At the GFN1-xTB (tight binding) level, W3MoS6Se2 (#156) (+3% uniaxial deformation along [11-20], cell otherwise fixed) shows a mh* (harmonic average over directions) of 0.690 m_0, an E(ε) − E(0) of 8.435 meV atom⁻¹ and a uniaxial stress (+ tensile, − compressive) of 4.945 GPa. At the PBE level, Cu3Zn (#47) shows a N(E) within ~0.2 eV of EF of 0.298 states/eV per atom and an average electron speed at the Fermi level of 9.516 10⁵ m/s. At the PBE+D3(BJ) level, HfSnS4 (#156) (+1% biaxial strain parallel to (0001)) shows an a of 3.671 Å, a c-axis length of 11.60 Å, a ρ of 5.217 g cm⁻³, a mean distance to the closest neighbouring atom of 2.568 Å, a shortest Hf–X distance (X in the first shell) of 2.555 Å and a largest Hf–ligand distance in the first coordination shell of 2.556 Å. According to PBE, HfNbN2 (C2/m) (+2.4% uniaxial strain along [100], other dimensions held) (remark: doubtful) has an E(ε) − E(0) of 9.558 meV atom⁻¹. At the PBE level, Hf4CP4 (#139) (-2.4% biaxial strain parallel to (001)) shows a mean atomic volume of 23.3 Å³ per atom. At the PET-OMAD-S (machine-learned potential) level, GeSn3 (#10) shows an elastic-constant Debye temperature TD of 193.5 K. At the PET-OMat-S (machine-learned potential) level, cubic perovskite PbTiO3 (under 8 GPa pressure) shows a mean atomic volume of 12.0 Å³ per atom. Experiment gives PbTiO3 (P4mm) at ambient pressure a volume of 12.66 Å³/atom (90 K, diffraction). According to PET-MAD-S 1.6 (machine-learned potential), Y3PbC (#221) (cell parameters taken from La3PbC) has a bulk modulus B0 of 40 GPa. According to PBE, Mo4MnAs (#124) has a net magnetization of 0.00 μ_B/atom. At the PBEsol level, SrAlSnH (P3m1) shows a CBM effective mass of 0.21 m_0. At the rVV10 level, a nanosheet of HfSe2 shows a computed bandgap of 0.67 eV. At the Stillinger-Weber (force field) level, a nanosheet of WTe2 (ε_biax = +0.8% in plane) shows an E(ε) − E(0) of 1.501 meV atom⁻¹ and an avg. in-plane σ2D (tension > 0) of 0.803 N/m. According to PBE, NdGaGe (#187) (remark: not the ground state) has a formation energy from the elements of -0.67 eV atom⁻¹. At the mBJ level, Sc2BiO4I (#123) shows a CBM effective mass of 1.02 m_0. According to PET-OMat-S (machine-learned potential), Ag6SiMoO8 (#146) (+0.75% biaxial strain parallel to (10-10)) has a mean atomic volume of 16.0 Å³ per atom. At the PBE level, Sc7GaN8 (Cmmm) (remark: doubtful: it includes the strain energy of another functional's geometry) shows a formation energy from the elements of -1.71 eV atom⁻¹. At the PBE level, Pb3HfTi2O9 (#99) shows a mh* (harmonic average over directions) of 0.616 m_0, a G_VRH of 31.39 GPa, a Young's modulus E in the Hill approximation of 80.19 GPa, an elastic stiffness coefficient c11 of 184.3 GPa and an elastic stiffness coefficient c12 of 80.80 GPa. At the PBEsol level, Ti2TaNbSe8 (#12) (remark: doubtful) shows a N(E) within ~0.4 eV of EF of 0.550 states/eV per atom. According to EAM (force field), NiPd (#129) has an elastic stiffness coefficient c44 of 79.84 GPa, a νH of 0.354, a longitudinal wave velocity of the polycrystalline aggregate of 4.652 km s⁻¹, a transverse elastic wave velocity in the polycrystal of 2.208 km s⁻¹ and an elastic-constant Debye temperature TD of 314.4 K. According to PBEsol, cubic SrZrO3 (#221) (under 3 GPa pressure) has a computed bandgap of 3.28 eV. According to PBEsol, hexagonal Y2O3 (#164) has an elastic stiffness coefficient c33 of 182.3 GPa, an elastic stiffness coefficient c44 of 87.57 GPa, a νH of 0.347, a longitudinal wave velocity of the polycrystalline aggregate of 6.234 km s⁻¹, a transverse elastic wave velocity in the polycrystal of 3.014 km s⁻¹ and an elastic-constant Debye temperature TD of 426.2 K. Experimentally, Y2O3 (Ia-3) has a longitudinal speed of sound of 6.931 km/s (polycrystal, 99.7% dense, ultrasonic), a transverse speed of sound of 3.67 km/s (polycrystal, 99.99% dense, ultrasonic pulse-echo) and a Debye temperature of 460 K (approximate). Experimentally, Y2O3 (cubic, Ia-3) has a Poisson's ratio of 0.3 (293 to 1273 K). According to PBE, Ba3Cd2As4 (#12) (ε_[010] = -1.2%, uniaxial) has an E(ε) − E(0) of 0.841 meV atom⁻¹ and a uniaxial stress (+ tensile, − compressive) of -0.683 GPa. At the r2SCAN level, Sc2Se3 (#62) (+2% biaxial strain parallel to (100)) shows a CBM effective mass of 0.66 m_0. At the r2SCAN level, a nanosheet of SnSe2 (ε_biax = +3% in plane) shows a computed bandgap of 1.22 eV. At the PBE+U level, NiHgF3 (Pm-3m) shows a net magnetization of 0.41 μ_B/atom. At the SevenNet-0 (machine-learned potential) level, Ba4PbO5 (#139) shows an elastic stiffness coefficient c44 of 30.16 GPa. At the PBEsol level, PtPd5Si3 (#38) (ε_[001] = +2.25%, uniaxial) shows a N(E) within ~0.2 eV of EF of 0.203 states/eV per atom. At the PBE+U level, BaFe2C2O7 (#63) shows an a of 12.22 Å, a unit-cell edge length b of 8.862 Å and a c-axis length of 6.377 Å. At the r2SCAN+rVV10 level, TaVSe5 (Pm) (remark: doubtful: the k-points may have missed a band edge, or a crossing of bands) shows a CBM effective mass of 1.38 m_0. At the LDA level, cubic Mg2Si shows a νH of 0.180, a longitudinal wave velocity of the polycrystalline aggregate of 7.815 km s⁻¹, a transverse elastic wave velocity in the polycrystal of 4.882 km s⁻¹ and an elastic-constant Debye temperature TD of 582.1 K. Measurements on it find a Poisson's ratio of 0.18 and a Debye temperature of 570 K (from elastic constants, resonant ultrasound). At the SevenNet-l3i5 (machine-learned potential) level, BaNbSb2 (I4/mmm) shows a minimum optical phonon frequency ω_min at the Γ point (imaginary modes negative) of -51.75 1/cm. At the PBEsol level, WAsBr (P-6m2) shows a N(E) within ~0.2 eV of EF of 0.756 states/eV per atom.